Compound & Space group & Case & Functional & Remark & Result & measured \\
\hline
W₂Hf₂C₃ & R3̄m & - & DFT (PBE) & without LO-TO splitting & highest Γ-point phonon frequency 660 cm-1 & - \\
Cr₃C₂N & P6̄2m & +0.8% biaxial strain in the (0001) plane & DFT (PBE) & doubtful & electronic DOS in a window of about ±0.2 eV centered on the Fermi energy 0.405 states/eV per atom; strain-induced change in total energy 2.077 meV atom⁻¹; average of the two in-plane principal stresses (tension taken as positive) 5.665 GPa & - \\
SnGeSi₁₀ & Cm & - & GLLB-SC & - & directional harmonic mean hole mass ⟨1/mh*⟩⁻¹ 0.227 mₑ & - \\
ZrHf₂Cr₃N₆ & Amm2 & +4.5% shear strain between [010] and [100] & DFT (PBE) & - & electronic DOS in a window of about ±0.4 eV centered on the Fermi energy 0.300 states/eV per atom; spin polarisation of the electronic states near the Fermi level 7.36 %; maximum spin magnetic moment on a single atom 2.943 μ_B & - \\
AlGa₂InS₆ & R3 & - & MACE-MPA-0 (machine-learned potential) & - & Voigt–Reuss–Hill shear modulus 21.02 GPa; aggregate Young's modulus Y (VRH) 57.92 GPa; c11 129.0 GPa; c12 76.28 GPa; c13 44.04 GPa; c33 128.6 GPa & - \\
zirconium silicate & I4₁/amd & +3% biaxial strain in the (100) plane, other dimensions held & rigid-ion Morse (force field) & - & strain-induced change in total energy 34.40 meV atom⁻¹; average of the two in-plane principal stresses (tension taken as positive) 15.30 GPa & - \\
TiMoSe₃Te & P2₁/m & +1% uniaxial strain along [100] & rev-vdW-DF2 & - & calculated bandgap energy 0.00 eV & - \\
CdNi₄Ce & F4̄3m & +0.75% uniaxial strain along [001] & DFT (PBE) & - & atomic volume 14.9 Å³/atom & unstrained CdNi4Ce (F-43m): volume = 14.72 Å³/atom (diffraction) \\
SnCdMg₃SiO₈ & R3m & - & DFT (PBEsol) & doubtful & directional harmonic mean hole mass ⟨1/mh*⟩⁻¹ 1.711 mₑ & - \\
Sr2TiSnO6 & Pmm2 & - & DFT (PBEsol) & - & calculated minimum direct band gap 2.876 eV & - \\
RuVO3 & R3c & - & SevenNet-0 (machine-learned potential) & not the ground state; doubtful: it relaxed to a cell whose proportions differ from the given one's by over 8%; without LO-TO splitting & highest Γ-point phonon frequency 537 cm-1 & - \\
Cd2ZnCl6 & - & sheet, +1.2% biaxial strain in its plane & hybrid DFT (HSE06) & - & calculated bandgap energy 5.79 eV & - \\
PbTiBa₂O₆ & Fm3̄m & -2.4% biaxial strain in the (001) plane & DFT (PBEsol) & - & ρ 7.622 g cm⁻³; average nearest-neighbour interatomic distance 2.140 Å; distance from oxygen to the closest atom in its first coordination shell 1.920 Å; largest O–ligand distance in the first coordination shell 2.202 Å; strain perpendicular to the (001) plane 1.723 % & - \\
Hg₂Pr & P6/mmm & - & SevenNet-0 (machine-learned potential) & not the ground state & atomic volume 26.5 Å³/atom & - \\
SnGe₃Si₈ & P3m1 & - & MACE-MPA-0 (machine-learned potential) & - & bulk elastic modulus 75 GPa & - \\
Co3Ni2Si10 & C2/m & -1% uniaxial strain along [100] & DFT (r2SCAN) & - & lattice constant a 12.37 Å; lattice parameter b 3.771 Å; lattice parameter c 9.227 Å; ρ 5.075 g cm⁻³; average nearest-neighbour interatomic distance 2.283 Å; distance from cobalt to the closest atom in its first coordination shell 2.269 Å & - \\
Ti₃WO₈ & C2/m & +2.25% biaxial strain in the (010) plane & DFT (LDA) & - & electronic DOS in a window of about ±0.4 eV centered on the Fermi energy 0.455 states/eV per atom; maximum spin magnetic moment on a single atom 0.000 μ_B & - \\
sodium antimonate & Pm3̄m & - & BLYP & - & electronic DOS in a window of about ±0.2 eV centered on the Fermi energy 0.166 states/eV per atom & - \\
Ni6BSi2 & P-62m & - & DFT (PBE) & - & electronic DOS in a window of about ±0.2 eV centered on the Fermi energy 0.455 states/eV per atom & - \\
TiTa₂Si₆ & C222 & - & MACE-MPA-0 (machine-learned potential) & without LO-TO splitting & highest Γ-point phonon frequency 409 cm-1 & - \\
SnSeTe & - & ultrathin sheet & DFT (r2SCAN) & - & electronic DOS in a window of about ±0.2 eV centered on the Fermi energy 0.612 states/eV per atom & - \\
AuAg₃SrSb₂ & R3m & - & MACE-MPA-0 (machine-learned potential) & - & c11 80.53 GPa; c12 52.19 GPa; c13 27.36 GPa; c33 73.63 GPa; c44 3.37 GPa & - \\
InGaNAs & Pmm2 & - & MACE-MPA-0 (machine-learned potential) & doubtful: it relaxed to a cell whose proportions differ from the given one's by over 8% & bulk elastic modulus 75 GPa & - \\
YLa₅O₉ & R3 & +2.4% biaxial strain in the (0001) plane & DFT (PBE) & - & directional harmonic mean hole mass ⟨1/mh*⟩⁻¹ 2.101 mₑ; strain-induced change in total energy 11.97 meV atom⁻¹; average of the two in-plane principal stresses (tension taken as positive) 4.907 GPa & - \\
Ni₄PtCoFe₂ & Pmm2 & - & optB88-vdW & doubtful: it includes the strain energy of another functional's geometry & enthalpy of formation -0.09 eV per atom & - \\
ordered Ge₀.₂Si₀.₈C & R3m & at 0.5 GPa & rev-vdW-DF2 & - & lattice constant a 2.939 Å; lattice parameter c 46.96 Å; ρ 3.474 g cm⁻³; average nearest-neighbour interatomic distance 1.783 Å; distance from silicon to the closest atom in its first coordination shell 1.815 Å; largest Si–ligand distance in the first coordination shell 2.394 Å & - \\
CuRhCo₆Ta₄ & Cm & at 4.5 GPa & DFT (PBEsol) & - & atomic volume 12.5 Å³/atom & - \\
HfMoCN & P3m1 & -3% biaxial strain in the (0001) plane & DFT (PBEsol) & - & calculated bandgap energy 0.00 eV & - \\
NbZrCN & P4/mmm & - & DFT (PBEsol) & - & electronic DOS in a window of about ±0.2 eV centered on the Fermi energy 0.358 states/eV per atom; mean magnitude of the group velocity on the Fermi surface 7.888 10⁵ m/s & - \\
Hf3Ti2MoN6 & Pm & -2.4% biaxial strain in the (010) plane, other dimensions held & DFT (r2SCAN) & - & electronic DOS in a window of about ±0.4 eV centered on the Fermi energy 0.352 states/eV per atom; average of the two in-plane principal stresses (tension taken as positive) -17.91 GPa & - \\
TaWS2Se2 & P3m1 & -1.5% biaxial strain in the (0001) plane & r2SCAN+rVV10 & - & lattice constant a 3.261 Å; lattice parameter c 12.78 Å; ρ 8.276 g cm⁻³; average nearest-neighbour interatomic distance 2.468 Å; distance from tungsten to the closest atom in its first coordination shell 2.418 Å; largest W–ligand distance in the first coordination shell 2.530 Å & - \\
NiIrGe₂ & Pmn2₁ & +1% biaxial strain in the (001) plane, other dimensions held & DFT (PBE) & doubtful & electronic DOS in a window of about ±0.2 eV centered on the Fermi energy 0.204 states/eV per atom & - \\